| crystal | space group | system | functional | remark | result | observed |
|---|---|---|---|---|---|---|
| ordered Sn₀.₁₂₅Ge₀.₁₂₅Si₀.₇₅ | Pm | under uniaxial strain of -0.75% in the [010] direction | GFN1-xTB (tight binding) | - | strain energy 0.415 meV per atom; uniaxial stress σ (positive in tension) -0.774 GPa | - |
| CSi₆Sn | P-42m | (001) biaxial strain, ε = -0.5% | GGA-PBE | - | strain energy 0.511 meV per atom; mean biaxial stress (tension positive) -0.821 GPa | - |
| In2GaPAs2 | Imm2 | - | WC | - | theoretical band gap 0.00 eV | - |
| BaSnTi2O6 | Imm2 | - | GGA-PBEsol | - | cell volume per atom 12.7 Å3/atom | - |
| rock-salt scandium(III) nitride | - | (001) biaxial strain, ε = +4.5% | GGA-PBEsol | without LO-TO splitting | top zone-centre optical mode 380 1/cm | ScN (Fm-3m): highest zone-centre phonon = 340.7 cm⁻¹ (film, spectroscopic ellipsometry) |
| BiSbSeTe₂ | - | 2D sheet, uniaxially strained in-plane by +3.2%, normal to a shortest lattice vector, remaining dimensions unchanged | GGA-PBEsol | - | directionally averaged hole effective mass (harmonic mean) 0.488 m_0 | - |
| Cu2ScAlO4 | C2/m | - | MACE-MPA-0+D3(BJ) (machine-learned potential) | - | bulk modulus B_0 155 GPa | - |
| Y2GeSiO7 | Cm | -1% biaxial strain in the (010) plane | r²SCAN | - | effective mass of electrons 0.49 m_0 | - |
| MoN₆Ta₂W₃ | Amm2 | - | GGA-PBE | - | formation energy -0.47 eV/atom | - |
| Co₇Mo₃Nb₃ | R3m | under uniaxial strain of +1% in the [0001] direction | MACE-MPA-0 (machine-learned potential) | - | cell volume per atom 13.2 Å3/atom | - |
| Cd₃SSeTe | Cc | - | Stillinger-Weber (force field) | - | cell volume per atom 28.6 Å3/atom | - |
| MoN₂Nb | P-6m2 | - | GGA-PBEsol | - | cell volume per atom 10.1 Å3/atom | - |
| ordered In₀.₈Al₀.₂As | Cm | under uniaxial strain of +3% in the [010] direction | GGA-PBEsol | - | first-shell In bond distance (max.) 2.651 angstrom; strain averaged over the two transverse directions -0.854 % | - |
| InNi₂O₆Sb | R3 | - | GGA-PBE | - | theoretical band gap 0.22 eV | - |
| InGaAl2O6 | Cm | -3% biaxial strain in the (010) plane, other dimensions held | GGA-PBEsol | - | strain energy 24.70 meV per atom; mean biaxial stress (tension positive) -12.75 GPa | - |
| Al2AsSb | R3m | +2.25% shear strain between [1-100] and [0001] | GGA-PBE | - | mean nearest-neighbour (NN) spacing 2.540 angstrom; smallest first-neighbour distance of antimony 2.633 angstrom; first-shell Sb bond distance (max.) 2.689 angstrom | - |
| ordered In₀.₂₅Ga₀.₇₅Se | P3m1 | - | PBE+D3(BJ) | - | stiffness matrix element C13 11.70 GPa; stiffness matrix element C33 36.53 GPa; stiffness matrix element C44 10.16 GPa; polycrystalline Poisson's ratio ν (Hill average) 0.251 | - |
| GeSb₂Se₂Te₂ | - | 2D sheet, -0.75% uniaxial strain along the shortest lattice vector | r²SCAN+SOC | doubtful | EA 5.75 eV | - |
| Mn₂Pd₅Pt | P4/mmm | (110) biaxial strain, ε = +0.8% | GGA-PBEsol | - | magnetic moment 1.08 Bohr magnetons per atom | - |
| NiSn₂Zn | P-3m1 | at a pressure of 7.5 GPa | PET-OMat-S (machine-learned potential) | without LO-TO splitting | top zone-centre optical mode 268 1/cm | - |
| ZnSiN₂ (zinc silicon nitride) | R3m | (0001) biaxial strain, ε = -1% | GGA-PBE | - | strain energy 2.733 meV per atom; mean biaxial stress (tension positive) -3.969 GPa | - |
| O₆SnSr₂Ti | P4/mmm | [110], [001] shear strain component = +4.5% | GGA-PBE | - | strain energy 7.618 meV per atom; shear component of the stress tensor 4.151 GPa | - |
| CNNb₂ | P4/mmm | [001], [110] shear strain component = +3% | GGA-PBE | - | Fermi velocity averaged over the Fermi surface 7.568 10⁵ m/s; strain energy 4.194 meV per atom; shear component of the stress tensor 4.117 GPa | - |
| HgZn3S2Te2 | P3m1 | - | Stillinger-Weber (force field) | without LO-TO splitting | top zone-centre optical mode 409 1/cm | - |